Simulation summary

Crystal & Symmetry & System & Method & Remark & Result & measured \\
\hline
N$_3$Ti$_2$V(0 0 1) & I4/mmm, #139 & 18.8 Å thick film & LDA & - & density of states within about 0.2 eV of the Fermi level 0.538 states/eV per atom & - \\
B2 RuZr(1 1 0) & - & 4.6 Å thick film & LDA & - & density of states within about 0.2 eV of the Fermi level 0.685 states/eV per atom & - \\
AgAuSn$_2$(10-10) & P-3m1, #164 & 11.2 Å thick film & PBE & - & density of states within about 0.2 eV of the Fermi level 0.493 states/eV per atom & - \\
Co2NiSi6 & P-3m1 & (11-20) surface, 3.8 Å film & LDA & - & density of states within about 0.2 eV of the Fermi level 0.506 states/eV per atom & - \\
ordered Sn$_{0.5}$Ge$_{0.5}$Se$_2$ & P2/m, #10 & - & PBE+D3(BJ) & doubtful & density of states within about 0.2 eV of the Fermi level 0.137 states/eV per atom & - \\
SrSi2 & P-3m1 & (11-20) surface, 5.9 Å film & PBE & doubtful & density of states within about 0.2 eV of the Fermi level 0.513 states/eV per atom & - \\
PdAl2 & Fm-3m & - & PBEsol & - & density of states within about 0.2 eV of the Fermi level 0.384 states/eV per atom; mean Fermi velocity 10.60 10⁵ m/s & - \\
cubic scandium mononitride(1 1 0) & - & 11.1 Å thick film & RPBE & - & density of states within about 0.2 eV of the Fermi level 0.055 states/eV per atom & - \\
CsCl-type RuSc(1 1 0) & - & 13.4 Å thick film & LDA (VWN) & - & density of states within about 0.2 eV of the Fermi level 0.832 states/eV per atom & - \\
diyttrium carbide electride & R-3m, #166 & - & LDA & - & density of states within about 0.2 eV of the Fermi level 0.946 states/eV per atom; mean Fermi velocity 2.180 10⁵ m/s & - \\
Cd$_2$SnTe$_3$ & I4/mmm, #139 & - & PBE & - & density of states within about 0.2 eV of the Fermi level 0.279 states/eV per atom & - \\
MoIr & P-6m2 & - & PW91 & - & density of states within about 0.2 eV of the Fermi level 0.769 states/eV per atom; mean Fermi velocity 5.868 10⁵ m/s & - \\
B2 nickel monoaluminide(1 1 0) & Pm-3m, #221 & 8.0 Å thick film & PBE & doubtful: the k-mesh, or the interpolation on it, may be too coarse & density of states within about 0.2 eV of the Fermi level 0.520 states/eV per atom & - \\
NiPt & C2/m & - & PBEsol & - & density of states within about 0.2 eV of the Fermi level 1.528 states/eV per atom; spin polarisation near the Fermi level -62.96 %; largest spin moment on one atom 0.772 μB & Ni0.5Pt0.5 (alloy, Fm-3m): ordered moment 0.28 μB (for Ni, magnetic diffuse neutron scattering) \\
WReS₄ & #8 & two-dimensional crystal, 1-layer & optB88-vdW & - & density of states within about 0.2 eV of the Fermi level 0.542 states/eV per atom & - \\
HfTiSi2 & Pmc21 & (010) surface, 10.3 Å film & PBE & - & density of states within about 0.2 eV of the Fermi level 0.711 states/eV per atom & - \\
Al$_3$NiPtRh & Amm2, #38 & - & PBEsol & - & density of states within about 0.2 eV of the Fermi level 0.441 states/eV per atom & - \\
CoNiGeSi & Pmm2 & (110) surface, 4.4 Å film & LDA & - & density of states within about 0.2 eV of the Fermi level 0.987 states/eV per atom & - \\
MoNTi(1 1 0) & Imma, #74 & 7.4 Å thick film & PBEsol & - & density of states within about 0.2 eV of the Fermi level 0.674 states/eV per atom & - \\
L12 Pt$_3$Zn(1 1 1) & - & 8.9 Å thick film & PBE & - & density of states within about 0.2 eV of the Fermi level 0.950 states/eV per atom & - \\
AgAl$_2$Co(1 1 0) & P4mm, #99 & 9.0 Å thick film & PBE & - & density of states within about 0.2 eV of the Fermi level 0.620 states/eV per atom; largest spin moment on one atom 0.571 μB & - \\
CNbV & P3m1, #156 & - & PBEsol & - & density of states within about 0.2 eV of the Fermi level 0.593 states/eV per atom & - \\
CrPTi(10-10) & P-62m, #189 & 5.5 Å thick film & r2SCAN & doubtful & density of states within about 0.2 eV of the Fermi level 0.890 states/eV per atom & - \\
GaS$_8$W$_4$(0 0 1) & F-43m, #216 & 9.8 Å thick film & PBE & - & density of states within about 0.2 eV of the Fermi level 0.358 states/eV per atom & - \\